{"compound": "AlGaP2Se4Te4", "space_group": "P1, No. 1", "system": "+1% uniaxial strain along [100]", "method": "hybrid DFT (HSE06)", "theoretical bandgap [eV]": 1.50}
{"compound": "Mn2HfTeO8", "space_group": "Cmmm", "system": "spins ferromagnetic", "method": "mBEEF", "largest atomic spin magnetic moment [Bohr magnetons]": 3.111}
{"compound": "C4H12Cl2PtS2", "space_group": "P21/c", "system": "at 1.5 GPa", "method": "HSE06+D3", "remark": "doubtful", "average electron effective mass [m_0]": 1.48}
{"compound": "Co5Fe2Ni3", "space_group": "Amm2, No. 38", "method": "SevenNet-0 (machine-learned potential)", "polycrystalline shear modulus in the Voigt-Reuss-Hill approximation [GPa]": 59.13, "polycrystalline Young's modulus (Hill) [GPa]": 151.7, "polycrystalline Poisson's ratio ν (Hill average)": 0.282, "isotropic aggregate V_P [km/s]": 4.670, "polycrystalline shear wave velocity [km/s]": 2.572, "Debye temperature from elastic constants [K]": 385.8}
{"compound": "magnesium metagermanate (MgGeO3)", "space_group": "P21/m, No. 11", "system": "at 3 GPa", "method": "rev-vdW-DF2", "average volume per atom [Å^3/atom]": 11.6, "measured": "MgGeO3 (C2/c) at ambient pressure: volume = 10.88 Å³/atom (293 K, diffraction)"}
{"compound": "Cd3Hg2Te5", "space_group": "R3m, No. 160", "method": "BLYP+D3(BJ)", "E_f [eV atom⁻¹]": -0.21}
{"compound": "GaMn2Nb", "space_group": "Fm-3m, No. 225", "system": "spins ferromagnetic", "method": "LDA+SOC", "magnetization M [Bohr magnetons per atom]": 0.49}
{"compound": "Pb6SiGeO2", "space_group": "P4/mmm", "system": "on the lattice of Ca6SiGeO2", "method": "DFT (PBEsol)", "average nearest-neighbour interatomic distance [Å]": 2.523, "average Pb-site bond length (2 nearest neighbors) [Å]": 2.332}